First-principles data

Pb2MgSnTe4 (P2/m) by GGA-PBEsol → cell volume per atom 31.0 A^3/atom
ordered SrAl2Te2.5Se1.5 (P1, triclinic) by LC-ωPBE (remark: doubtful: it includes the strain energy of another functional's geometry) → excess enthalpy over a mechanical mixture of P4/nbm SrAl2Te4 and P4/nbm SrAl2Se4 19.13 meV per atom
krypton dichloride (P4_2/mnm, tetragonal) by evGW0@r²SCAN → computed band gap 8.01 eV
epsilon-elemental iron by LDA → Debye temperature from elastic wave velocities 728.5 K; vs experimental value: Fe (Im-3m): Debye temperature = 477 K (compiled low-temperature limit)
ordered Zr0.25Ti0.25Hf0.5O2 (Immm, orthorhombic) by GGA-PBEsol → cell volume per atom 12.0 A^3/atom
Li6S2Se (I4/mmm, tetragonal) by mTASK (remark: doubtful) → directional harmonic mean hole mass ⟨1/mh*⟩⁻¹ 0.878 m_0
Ti3Zn2Al (P4/mmm) by GGA-PBEsol → K0 121 GPa
CdSe (P42/mnm) by r²SCAN (remark: doubtful) → ε(0) 9.3; vs experimental value: CdSe (P63mc): static permittivity = 9.7